First-principles data

Calculations on a neutral O vacancy defect (site 2 of 3) in ordered Ge0.25Si0.75O2 (Immm) (36-atom supercell, referenced to the pure elements) with DFT (PBE) yield a ΔEf of 6.33 eV.

Calculations on a Nb-for-W substitution in a sheet of Cu2WP2Cl2 (substituted fraction x = 1/4) with r²SCAN+rVV10 (remark: doubtful: it includes the strain energy of another functional's geometry) yield an energy of substitution of -1.36 eV.

Calculations on a neutral Ta vacancy defect in TaSiC2 (P63mc) (32-atom supercell, referenced to the pure elements) with DFT (PBE) (remark: doubtful: it includes the strain energy of another functional's geometry) yield a ΔEf of 3.30 eV.

Calculations on a (0001) film of WSi2 (about 9 Å thick, with V for the outermost W) with DFT (PBEsol) yield a total magnetic moment per atom of 0.15 μ_B/atom.

With HSE06 hybrid DFT, we obtain for the (010) surface of SiGe3 (Imm2) (13.1 Å film, hydrogen-capped) a VBM depth below vacuum of 4.66 eV.

Calculations on the LiBGeO4 (100) surface (I-4) (6.8 Å slab) with HSE06@PBE yield a calculated minimum direct band gap of 5.121 eV.

Calculations on a neutral Au vacancy defect in B2 AuMg (Au-rich limit, 32-atom supercell) with PET-OMAD-S (machine-learned potential) yield a ΔEf of 1.08 eV.

Calculations on the TaNb2CN2 (010) surface (Imm2) (8.8 Å slab) with r2SCAN meta-GGA (remark: doubtful: it includes the strain energy of another functional's geometry) yield an E_surf of 1.27 J/m2.

Calculations on the FeTi2S4 (001) surface (C2/m) (10.0 Å slab) with DFT (PBEsol) (remark: doubtful) yield a DOS near EF (about ±0.2 eV) of 0.510 states/eV per atom.

Calculations on GeSi2N4 (I-42d) with mBJ yield a calculated Eg of 4.39 eV.

Calculations on a 2D form of Bi2Sb2Se3Te3 (C2/m) (layer count 1) with HSE06@PBE yield a calculated minimum direct band gap of 1.349 eV.

Calculations on the ordered GaP0.5As0.5 (11-20) surface (P3m1) (7.8 Å slab) with DFT-LDA yield an E_vac − E_CBM of 4.09 eV.

Measurements on In0.5Ga0.5N (alloy, wurtzite, P63mc) find a band gap of 1.75 eV (film, 295 K, optical absorption). Calculations on InGaN2 (P-4m2) with HSE06 hybrid DFT yield a calculated Eg of 1.42 eV.

With PBE+D3(BJ), we obtain for SeS3 (P3121) (remark: doubtful) a lattice constant a of 8.430 Å.

With r2SCAN meta-GGA, we obtain for the NaSbTe2 (11-20) surface (P3m1) (13.0 Å slab) (remark: doubtful: it includes the strain energy of another functional's geometry) an E_surf of 0.06 J/m2.

Calculations on a sheet of BiSbTe3 (P2/m) (2 layers) with PBE+D3(BJ) yield a VBM depth below vacuum of 4.81 eV.

With MACE-MPA-0 (machine-learned potential), we obtain for the neutral Sn self-interstitial in AuSn4 (C2/c) (Au-rich limit, 30-atom supercell) a ΔEf of 1.34 eV.

Calculations on the (11-20) surface of geikielite (MgTiO3) (R-3) (10.2 Å film) with DFT (PBEsol) yield a VBM depth below vacuum of 6.68 eV.

Calculations on the neutral O interstitial in SnPtSSe3 (Pm) (24-atom supercell, referenced to the pure elements) with rev-vdW-DF2 yield a ΔEf of -0.87 eV.

Calculations on HfGe2N4 (R3m) with DFT (PBEsol) yield a lattice constant a of 6.020 Å and a c-axis lattice parameter of 15.04 Å.

Calculations on K2ReI4Cl2 (I4/mmm) with SevenNet-0 (machine-learned potential) yield a ΔHf of -0.98 eV atom⁻¹.

Calculations on the (110) surface of B2 NiAl (Pm-3m) (4.1 Å film) with PET-MAD-S 1.6 (machine-learned potential) yield an E_surf of 1.81 J/m2.

With DFT (PBEsol), we obtain for ordered InP0.75Sb0.25 (I-42m) a lattice constant a of 6.041 Å, a c-axis lattice parameter of 12.04 Å, a density of 5.094 g/cm^3, a mean NN distance of 2.581 Å and an average distance from P to its 4 nearest neighbors of 2.565 Å.

Measurements on SiO2 (amorphous) find an ionisation energy of 9.4 eV. Calculations on the (110) surface of SiO2 (I-4) (6.3 Å film) with HSE06@PBE yield a VBM depth below vacuum of 9.55 eV.